Simulation summary

compound & space group & case & theory & remark & result & observed \\
\hline
Ge3 Pb1 Se4 & Pm & +1.5% equibiaxial strain in (001) & LDA & - & electron effective mass 0.25 m₀ & - \\
GeGa2Te4 & - & sheet & HSEsol & doubtful: this k-mesh is coarse for a metal & work function φ 5.03 eV & - \\
Ag6ZnSn & Pmm2 & at 5 GPa & PBE+D3 & - & mean density of states in a window of roughly ±0.2 eV centred on E$_F$ 0.319 states/eV per atom & - \\
Co1 Hf1 Si1 & F-43m & -2.25% equibiaxial strain in (110) & revPBE & - & mean density of states in a window of roughly ±0.2 eV centred on E$_F$ 1.433 states/eV per atom; average v$_F$ 1.744 10⁵ m/s; spin polarisation in the vicinity of the Fermi level -21.40 %; largest on-site spin moment 0.320 Bohr magnetons & - \\
NbWReS6 & - & sheet, -0.5% uniaxial strain in its plane, at right angles to a shortest lattice vector & PBE & - & strain energy 0.321 meV per atom; σ$_{2D}$ (uniaxial, tensile positive) -0.663 N/m & - \\
LiBaBi & P-62m & +1% uniaxial strain along [0001] & PBE & - & frequency of the lowest Γ-point optical mode (negative values denote imaginary frequencies) 41.40 cm-1 & - \\
TiCoPtAl & Pmmm & -1.6% biaxial strain in the (001) plane & PBE & - & net magnetization 0.23 μ_B/atom & - \\
CoTi & Pm-3m & - & optB86b-vdW & - & net magnetization 0.30 μ_B/atom & - \\
ordered Sn$_{0.5}$Ge$_{0.4}$Si$_{0.1}$ & R3m & - & PBE & - & enthalpy of formation 0.11 eV atom⁻¹ & - \\
Ca2 O6 Pb1 Ru1 & P4/mmm & - & PBEsol & - & enthalpy of formation -1.61 eV atom⁻¹ & - \\
B3 Ga2 P5 & Imm2 & +1.2% axial strain in the [001] direction & PBE & doubtful: the gap is so narrow that the bands may be inverted & m$_h$* (harmonic average over directions) 0.308 m₀ & - \\
cubic cesium tin bromide & Pm-3m & +2% [110] uniaxial strain, lateral dimensions fixed & PBE+D3(BJ) & without LO-TO splitting & highest Γ-point phonon frequency 51 cm-1 & - \\
InGaAl2N4 & Pm & +2% biaxial strain in the (001) plane & HSE06@PBE & - & computed band gap 2.62 eV & - \\
wurtzite CdTe & P63mc & - & r²SCAN+rVV10 & doubtful: it includes the strain energy of another functional's geometry & enthalpy of formation -0.51 eV atom⁻¹ & CdTe (F-43m): formation enthalpy -92 kJ/mol (298 K) \\
ordered BeZnS$_{1.5}$Se$_{0.5}$ & P3m1 & - & PBE & - & frequency of the lowest Γ-point optical mode (negative values denote imaginary frequencies) 51.24 cm-1; average high-frequency dielectric constant 5.875; orientationally averaged refractive index in the long-wavelength limit 2.424; extraordinary minus ordinary refractive index 0.032 & - \\
In3GaP4 & Cm & - & HSE06@PBE & - & computed lowest direct bandgap 1.312 eV & In0.75Ga0.25P (P63mc): band gap 1.6 eV (nanostructure, 10 K, photoluminescence assigned to band-to-band emission) \\
ordered Si$_{0.5}$Ge$_{0.5}$ & Fm-3m & - & MACE-MPA-0 (machine-learned potential) & - & highest Γ-point phonon frequency of the simulation cell 244.8 cm-1 & - \\
Pt1 Se8 Sn1 Zr2 & - & 2D form, +1.6% uniaxial strain along the shortest lattice vector, other dimensions fixed & LDA & - & average nearest-neighbor distance ⟨d$_{NN}$⟩ 2.562 Å; vertical height h between the lowest and highest atoms 3.196 Å; minimum distance from Pt to its nearest neighbors 2.504 Å; first-shell Pt bond distance (max.) 2.544 Å & - \\
24R-silicon carbide & R3m & - & non-SCC DFTB (tight binding) & - & average volume per atom 10.5 A^3/atom & volume 10.37 Å³/atom (24-layer polytype, diffraction) \\
ZnSnO$_3$ (zinc metastannate) & C2/m & +2.4% axial strain in the [010] direction & rigid-ion Morse (force field) & - & strain energy 4.926 meV per atom; longitudinal stress in uniaxial tension (+) or compression (−) 5.369 GPa & - \\
layered hexagonal scandium nitride & - & - & PW91 & - & computed lowest direct bandgap 1.150 eV & ScN (rock-salt, Fm-3m): smallest direct gap 2.1 eV \\
ordered AgCl$_{0.6}$I$_{0.4}$ & Immm & +1% equibiaxial strain in (001) & GFN1-xTB (tight binding) & - & average volume per atom 24.7 A^3/atom & - \\
YGa2N3 & Immm & - & PET-OMAD-S (machine-learned potential) & - & frequency of the lowest Γ-point optical mode (negative values denote imaginary frequencies) -216.9 cm-1 & - \\
Cu1 I3 Tl1 & P6$_3$/mmc & - & PBE & - & mean density of states in a window of roughly ±0.2 eV centred on E$_F$ 0.764 states/eV per atom & - \\